Computed values

crystal, symmetry, case, functional, remark, result, experimental value
orthorhombic PdGe(010) slab, -, 5.4 Å film, DFT (r2SCAN), doubtful: it includes the strain energy of another functional's geometry, surface energy 1.20 J/m², -
δ′-LiAl3(111) slab, -, 14.0 Å film, PBE+D3, -, work function 4.13 eV, -
Pd1 Pt1 Si1, "C2/m, #12", -, DFT (PBEsol), -, shortest distance between two atoms 2.439 Å, -
In1 Nb6 Pb1, "Pm-3, #200", -, DFT (r2SCAN), -, calculated band gap 0.00 eV, -
Mo1 Nb1 S2 Se2, "P-6m2, #187", "neutral point defect S_Se, 24-atom cell", PBE+D3(BJ), -, mean outward shift of the defect site's first shell of neighbours -0.025 Å; largest shift of a host atom 0.025 Å, -
TiO2(B), "C2/m, #12", "(100)-oriented surface, 5.9 Å film", LDA+U, doubtful: it includes the strain energy of another functional's geometry, surface energy 0.77 J/m², "TiO2 (rutile, P42/mnm): mean surface energy 2.2 J/m² (calorimetry)"
Ge2HfSi3N8, Pm, -, DFT (PBE), -, electron effective mass 0.39 electron masses, -
Pt5 Sb1 Si1, "P4/mmm, #123", "point defect Ir_Pt (11-fold site), 5% Ir", DFT (LDA), -, density of states within about 0.4 eV of the Fermi level 0.369 states/eV per atom, -
GeBrI, P3m1, "sheet, 2 layers", LDA+SOC, doubtful, electron affinity 4.03 eV, -
PdNiGe2, Pmn21, "(010) surface, 11.2 Å film", PET-OMat-S (machine-learned potential), -, surface energy 1.27 J/m², -
Ge1 Si1, "Cm, #8", -, GFN1-xTB (tight binding), -, volume 23.1 Å³ per atom, -
Sn2PbSiGe4, Pm, -, DFT (LDA), -, density of states within about 0.4 eV of the Fermi level 0.092 states/eV per atom; highest zone-centre vibration of the computed cell 353.6 cm⁻¹; energy of mixing from SnSiGe2 and SnPbGe2 in the Pm structure 24.85 meV/atom, -
AlGaP2, P3m1, "neutral P vacancy (next to 1 Al and 3 Ga), 32-atom cell, from the pure elements", MACE-MPA-0 (machine-learned potential), -, formation energy 2.96 eV, -
Bi1 Sb1 Te3, "R3m, #160", "isolated sheet, 1 layer", LDA+SOC, doubtful: the gap is so narrow that the bands may be inverted, electron effective mass 0.09 electron masses, -
Ni1 Pt3 Si4, "P21/m, #11", -, SevenNet-0 (machine-learned potential), -, bulk modulus 161 GPa, -
zinc blende MgTe(110) slab, -, 11.5 Å film, DFT (PBE), -, surface energy 0.32 J/m², -
B2 Co3 Fe1(110) slab, "Fmm2, #42", 7.3 Å film, DFT (PBE), -, calculated band gap 0.00 eV, -
EuGe2-type CaSi2(11-20) slab, "P-3m1, #164", 15.5 Å film, DFT (LDA), -, work function 4.12 eV, -
alpha-SnO, -, "point defect Cl_O, 1 in 16", DFT (LDA), -, density of states within about 0.4 eV of the Fermi level 0.073 states/eV per atom, -
alpha-Ga2O3, "R-3c, #167", -, DFT (PBE), -, electron effective mass 0.21 electron masses, "Ga2O3 (alpha (corundum, rhombohedral), R-3c): electron mass 0.316 m_e (film, along c, infrared ellipsometry)"
C1 Hf2 N4 Nb3, "Cm, #8", -, DFT (PBEsol), -, formation energy -1.41 eV per atom, -
B20 PtAl, "P213, #198", "point defect Cd_Al, 1 in 16", DFT (PBE), -, substitution energy 2.26 eV, -
Bi1 Sb5 Te9, "Cm, #8", "isolated sheet, 1 layer", PBE+D4, -, electron affinity 4.29 eV, -
Ni1 Pd1 Si2(010) slab, "Pmc21, #26", 11.7 Å film, DFT (PBEsol), -, surface energy 2.02 J/m², -